DFT results

Within r2SCAN+rVV10, ordered ZrSSe0.5Te0.5 in Pm is found to have a calculated band gap of 0.38 eV.
CrPSiO in Pmc21 (90° spin spiral) was studied in AM05, where its net moment equals 0.00 μB/atom.
ordered Sn0.8Ge0.2S0.8Se1.2 in P3m1 (+1.2% axial strain in the [0001] direction) was studied in OFR2 (remark: doubtful: the gap is so narrow that the bands may be crossed or inverted), where its calculated band gap equals 0.12 eV.
Within MS-PBEl, Y4Pt4Ga in C2/m is found to have an energy of formation of -1.18 eV/atom.
Within DFT (PBEsol), ordered Hf0.25Ti1.75N2O in Imm2 (remark: without LO-TO splitting) is found to have a top optical phonon of 911 cm-1.
Within N12, xenotime-type lutetium arsenate is found to have an energy of formation of -2.38 eV/atom.
Within MACE-MPA-0 (machine-learned potential), ordered Sc0.4In0.4Al0.2N in R3m (R3m ordered phase, 25% dissimilar pairs) is found to have an energy relative to the R-3m order with 0% unlike pairs of 8.075 meV/atom.
Within r2SCAN+rVV10, MnTe2 in R-3m (-0.8% biaxial strain in the (0001) plane) is found to have a volume of 26.5 Å³/atom. As measured, unstrained MnTe2 (Pa-3) has a volume of 27.89 Å³/atom (diffraction).
Fe3Rh5 in P4/mmm was studied in r2SCAN+rVV10 (remark: doubtful: it includes the strain energy of another functional's geometry), where its energy of formation equals -0.01 eV/atom.
PtSe2 in Pa-3 was studied in rev-vdW-DF2 (remark: doubtful: two programs disagree under rev-vdW-DF2), where its energy relative to the P21/c structure equals 33.73 meV/atom.
HfCu2Zn in P4/mmm was studied in DFT (PBEsol), where its density of states within about 0.2 eV of the Fermi level equals 0.650 states/eV per atom, its mean Fermi velocity equals 5.052 10⁵ m/s, its elastic constant C11 equals 131.4 GPa, its elastic constant C12 equals 143.0 GPa, its elastic constant C13 equals 125.2 GPa and its elastic constant C33 equals 174.7 GPa.
Within DFT (PBEsol), YCrFeCoC in Pmmm (-4.5% biaxial (001) strain at constant perpendicular cell length) is found to have a density of states within about 0.2 eV of the Fermi level of 0.785 states/eV per atom, a spin polarisation near the Fermi level of -16.47 %, a largest spin moment on one atom of 0.964 μB, an energy relative to the unstrained cell of 74.60 meV/atom and a mean in-plane stress, positive in tension of -25.25 GPa.